| Crystal | Symmetry | Case | Functional | Remark | Volume [Å³/atom] | experiment |
|---|---|---|---|---|---|---|
| NbMoN2 | P-3m1 | - | r²SCAN | - | 10.4 | - |
| mercurous nitrate | R3m | - | MACE-MPA-0 (machine-learned potential) | doubtful: it relaxed to a cell whose proportions differ from the given one's by over 8% | 18.2 | HgNO3 (P21): volume = 15.12 Å³/atom (diffraction) |
| Co$_{6}$Mn | Cmcm | - | PET-OMat-S (machine-learned potential) | - | 11.3 | - |
| hcp elemental silver | - | +0.5% uniaxial strain along [0001] | PET-OMAD-S (machine-learned potential) | - | 16.7 | unstrained Ag (P63/mmc): volume = 17.81 Å³/atom (diffraction) |
| zinc-blende ZnSe | F-43m | - | PW91 | - | 23.4 | volume = 22.76 Å³/atom (diffraction) |
| Cd$_{2}$Mg$_{2}$SeTe$_{3}$ | R3m | - | PBE | - | 33.6 | - |
| In$_{2}$AsAl$_{2}$N$_{5}$ | R3m | - | PET-OMat-S (machine-learned potential) | - | 13.5 | - |
| fcc cesium | - | - | PBE | - | 88.7 | Cs (Im-3m): volume = 111.66 Å³/atom (78 K, diffraction) |
| BaSrTi2O6 | Amm2 | - | PET-OMat-S (machine-learned potential) | - | 12.9 | - |
| ZrO2 | P42/nmc | -1% uniaxial strain along [001] | PBEsol | - | 11.0 | unstrained ZrO2 (P42/nmc): volume = 11.16 Å³/atom (diffraction) |
| NbFeAs$_{2}$Cl$_{2}$ | P$\bar{6}$m2 | spins ferromagnetic | PBE+D3(BJ) | - | 17.9 | - |
| PtGeSb$_{2}$TeSe$_{4}$ | Cm | - | r²SCAN | - | 26.0 | - |
| AlTc$_{2}$ | I4/mmm | -2.25% uniaxial strain along [001] | r²SCAN | - | 13.8 | - |
| HfTiGe2 | Pmmn | - | PBE | - | 17.6 | - |
| tetragonal BaTiO3 | P4mm | - | PET-OMAD-S (machine-learned potential) | - | 12.7 | volume = 12.86 Å³/atom (diffraction) |
| W$_{4}$S$_{3}$Se$_{5}$ | P3m1 | +1.5% biaxial strain in the (0001) plane | GFN1-xTB (tight binding) | - | 18.5 | - |
| CoMnTe$_{2}$ | Pmma | - | PBEsol | - | 17.8 | - |
| SnRuN2 | R3m | - | rev-vdW-DF2 | - | 15.2 | - |
| AlYSc$_{2}$N$_{4}$ | P4/mmm | - | PBEsol | - | 11.5 | - |
| SnGeSi2O8 | Cmm2 | -3% biaxial strain in the (001) plane | r²SCAN | - | 8.8 | - |
| LaSrNaTeO$_{6}$ | F$\bar{4}$3m | - | r²SCAN | - | 13.1 | - |
| MnZnTe2 | R-3m | - | PBEsol | - | 22.1 | - |
| Bi$_{2}$Ag$_{4}$Sr | R$\bar{3}$m | - | revPBE | - | 26.3 | - |
| Ni$_{2}$SeO | P4/mmm | at 2.5 GPa | LAK | doubtful | 13.6 | - |